{"compound": "Ag4AlAu4", "space_group": "No. 8", "system": "+2% biaxial strain parallel to (001)", "method": "DFT-r2SCAN", "near-Fermi-level density of states (DOS, window half-width ≈ 0.2 eV) [states/eV per atom]": 0.280, "E(ε) − E(0) [meV atom⁻¹]": 3.635, "average in-plane stress (tensile positive) [GPa]": 1.487}
{"compound": "Ta3Pt5", "space_group": "Cmmm", "method": "DFT (LDA)", "near-Fermi-level density of states (DOS, window half-width ≈ 0.2 eV) [states/eV per atom]": 0.685}
{"compound": "AlBGa2P3Sb", "space_group": "No. 156", "system": "+1.5% biaxial strain parallel to (0001)", "method": "DFT-r2SCAN", "near-Fermi-level density of states (DOS, window half-width ≈ 0.2 eV) [states/eV per atom]": 0.103, "E(ε) − E(0) [meV atom⁻¹]": 4.257, "average in-plane stress (tensile positive) [GPa]": 2.377}
{"compound": "BGeNi4", "space_group": "No. 123", "method": "DFT-HSE06", "near-Fermi-level density of states (DOS, window half-width ≈ 0.2 eV) [states/eV per atom]": 0.256}
{"compound": "CoGa8Pt", "space_group": "No. 65", "system": "lattice fixed to that of CoPtSn8", "method": "DFT-r2SCAN", "near-Fermi-level density of states (DOS, window half-width ≈ 0.2 eV) [states/eV per atom]": 0.591}
{"compound": "Au2Ga2Ni3", "space_group": "No. 12", "system": "lattice fixed to that of Pd3Au2Ga2", "method": "DFT-r2SCAN", "near-Fermi-level density of states (DOS, window half-width ≈ 0.2 eV) [states/eV per atom]": 0.605, "Voigt–Reuss–Hill shear modulus [GPa]": 10.00, "aggregate Young's modulus Y (VRH) [GPa]": 28.51, "Poisson's ratio from the Hill-averaged bulk and shear moduli": 0.425, "polycrystalline longitudinal elastic wave velocity v_l [km/s]": 2.711, "speed of sound (shear waves, polycrystal) [km/s]": 0.977}
{"compound": "Ag6Au", "space_group": "No. 166", "method": "AM05", "near-Fermi-level density of states (DOS, window half-width ≈ 0.2 eV) [states/eV per atom]": 0.283}
{"compound": "V8Au", "space_group": "I4/mmm", "system": "+1% uniaxial strain along [001]", "method": "DFT-PBEsol", "near-Fermi-level density of states (DOS, window half-width ≈ 0.2 eV) [states/eV per atom]": 0.993, "E(ε) − E(0) [meV atom⁻¹]": 0.788, "axial stress under uniaxial loading (tensile positive) [GPa]": 1.956}
{"compound": "ordered Al0.5Ga0.5", "space_group": "No. 166", "system": "-1% biaxial strain parallel to (0001)", "method": "DFT-HSE06", "near-Fermi-level density of states (DOS, window half-width ≈ 0.2 eV) [states/eV per atom]": 0.335, "average v_F [10⁵ m/s]": 16.10}
{"compound": "CuMnSb2Y", "space_group": "No. 119", "method": "vdW-DF", "remark": "not the ground state", "near-Fermi-level density of states (DOS, window half-width ≈ 0.2 eV) [states/eV per atom]": 0.727, "spin polarization ratio near the Fermi energy [%]": -49.68, "highest spin moment of any atom [μB]": 3.470}
{"compound": "InNZr2", "space_group": "No. 160", "system": "lattice fixed to that of Ti2InN", "method": "SG4", "near-Fermi-level density of states (DOS, window half-width ≈ 0.2 eV) [states/eV per atom]": 0.393, "average v_F [10⁵ m/s]": 4.059}
{"compound": "Zr2CoN2", "space_group": "I4/mmm", "method": "r²SCAN-L", "near-Fermi-level density of states (DOS, window half-width ≈ 0.2 eV) [states/eV per atom]": 0.390}
{"compound": "AuNbPd2", "space_group": "No. 166", "method": "rev-vdW-DF2", "near-Fermi-level density of states (DOS, window half-width ≈ 0.2 eV) [states/eV per atom]": 0.751, "average v_F [10⁵ m/s]": 5.170}
{"compound": "FeIrSi2Y", "space_group": "No. 119", "system": "(001) plane strained biaxially by +2%, remaining dimensions unchanged", "method": "r²SCAN+rVV10", "near-Fermi-level density of states (DOS, window half-width ≈ 0.2 eV) [states/eV per atom]": 0.396, "E(ε) − E(0) [meV atom⁻¹]": 15.77, "average in-plane stress (tensile positive) [GPa]": 7.827}
{"compound": "Nb2MoCrN4", "space_group": "P-6m2", "method": "DFT-HSE06", "near-Fermi-level density of states (DOS, window half-width ≈ 0.2 eV) [states/eV per atom]": 0.319}
{"compound": "Co2Np", "space_group": "No. 227", "method": "DFT-PBEsol", "remark": "doubtful: the run may have ended in a false, metastable or unconverged electronic or spin state", "near-Fermi-level density of states (DOS, window half-width ≈ 0.2 eV) [states/eV per atom]": 2.342, "highest spin moment of any atom [μB]": 0.000, "measured": "ordered moment 0.5 μB (Laves phase, polycrystal, for Np, 5 K, field-induced ferromagnetic state above 25 kOe, neutron diffraction)"}
{"compound": "CuInPdTa", "space_group": "No. 216", "method": "DFT-HSE06", "near-Fermi-level density of states (DOS, window half-width ≈ 0.2 eV) [states/eV per atom]": 0.373, "average v_F [10⁵ m/s]": 5.822}
{"compound": "Fe5Cu2Ni", "space_group": "R-3m", "system": "on the lattice of Ru5Cu2Ni", "method": "DFT-r2SCAN", "near-Fermi-level density of states (DOS, window half-width ≈ 0.2 eV) [states/eV per atom]": 0.780, "spin polarization ratio near the Fermi energy [%]": -62.28, "highest spin moment of any atom [μB]": 3.146}
{"compound": "TiNbSi4", "space_group": "F222", "system": "-1.2% uniaxial strain along [010]", "method": "DFT-PBEsol", "near-Fermi-level density of states (DOS, window half-width ≈ 0.2 eV) [states/eV per atom]": 0.257, "E(ε) − E(0) [meV atom⁻¹]": 2.295, "axial stress under uniaxial loading (tensile positive) [GPa]": -4.097}
{"compound": "Mn6O", "space_group": "No. 162", "system": "-2.25% axial strain along [11-20] at fixed cross-section", "method": "vdW-DF3-opt1", "near-Fermi-level density of states (DOS, window half-width ≈ 0.2 eV) [states/eV per atom]": 1.108}
{"compound": "CuS", "space_group": "C2/m", "method": "DFT-HSE06", "near-Fermi-level density of states (DOS, window half-width ≈ 0.2 eV) [states/eV per atom]": 0.243, "average v_F [10⁵ m/s]": 6.093}
{"compound": "ordered Sr0.5Ca0.5Se2", "space_group": "No. 12", "method": "DFT-PBEsol", "near-Fermi-level density of states (DOS, window half-width ≈ 0.2 eV) [states/eV per atom]": 0.422, "Voigt–Reuss–Hill shear modulus [GPa]": 12.69, "aggregate Young's modulus Y (VRH) [GPa]": 35.01, "Poisson's ratio from the Hill-averaged bulk and shear moduli": 0.379, "polycrystalline longitudinal elastic wave velocity v_l [km/s]": 3.822, "speed of sound (shear waves, polycrystal) [km/s]": 1.686}
{"compound": "CoCr5", "space_group": "No. 65", "method": "DFT-r2SCAN", "remark": "not the ground state; doubtful", "near-Fermi-level density of states (DOS, window half-width ≈ 0.2 eV) [states/eV per atom]": 0.728, "spin polarization ratio near the Fermi energy [%]": 23.64, "highest spin moment of any atom [μB]": 1.613}
{"compound": "CoH6K2Mg", "space_group": "No. 164", "system": "under 10 GPa pressure", "method": "DFT (LDA)", "near-Fermi-level density of states (DOS, window half-width ≈ 0.2 eV) [states/eV per atom]": 0.234}
{"compound": "Ge3La3Ru2", "space_group": "No. 12", "method": "SOGGA", "near-Fermi-level density of states (DOS, window half-width ≈ 0.2 eV) [states/eV per atom]": 0.523}
{"compound": "MnNb8", "space_group": "No. 139", "method": "DFT-r2SCAN", "near-Fermi-level density of states (DOS, window half-width ≈ 0.2 eV) [states/eV per atom]": 1.143}
{"compound": "AlTaNi2", "space_group": "P4/mmm", "method": "DFT-r2SCAN", "near-Fermi-level density of states (DOS, window half-width ≈ 0.2 eV) [states/eV per atom]": 0.669}
{"compound": "ZnNi5", "space_group": "Cmmm", "method": "DFT (LDA)", "near-Fermi-level density of states (DOS, window half-width ≈ 0.2 eV) [states/eV per atom]": 1.390, "spin polarization ratio near the Fermi energy [%]": -52.81, "highest spin moment of any atom [μB]": 0.397}
{"compound": "AlMoNb2", "space_group": "No. 71", "method": "DFT-PBEsol", "near-Fermi-level density of states (DOS, window half-width ≈ 0.2 eV) [states/eV per atom]": 0.843, "average v_F [10⁵ m/s]": 3.028, "Voigt–Reuss–Hill shear modulus [GPa]": 64.32, "aggregate Young's modulus Y (VRH) [GPa]": 172.4, "Poisson's ratio from the Hill-averaged bulk and shear moduli": 0.340, "polycrystalline longitudinal elastic wave velocity v_l [km/s]": 5.839}
{"compound": "Ge6Hf2Ta", "space_group": "No. 21", "method": "r²SCAN+SOC", "near-Fermi-level density of states (DOS, window half-width ≈ 0.2 eV) [states/eV per atom]": 0.266}
{"compound": "SrRuO3", "space_group": "I4/mcm", "method": "DFT-PBEsol", "near-Fermi-level density of states (DOS, window half-width ≈ 0.2 eV) [states/eV per atom]": 0.548, "spin polarization ratio near the Fermi energy [%]": -19.62, "highest spin moment of any atom [μB]": 1.094, "measured": "SrRuO3 (Pnma): ordered moment 1.4 μB (for Ru, at a low temperature, by neutron diffraction, on a powder)"}
{"compound": "C4CrHfZr2", "space_group": "No. 12", "system": "lattice fixed to that of HfTi2CrC4", "method": "DFT-PBEsol", "near-Fermi-level density of states (DOS, window half-width ≈ 0.2 eV) [states/eV per atom]": 0.465, "spin polarization ratio near the Fermi energy [%]": 33.02, "highest spin moment of any atom [μB]": 0.712}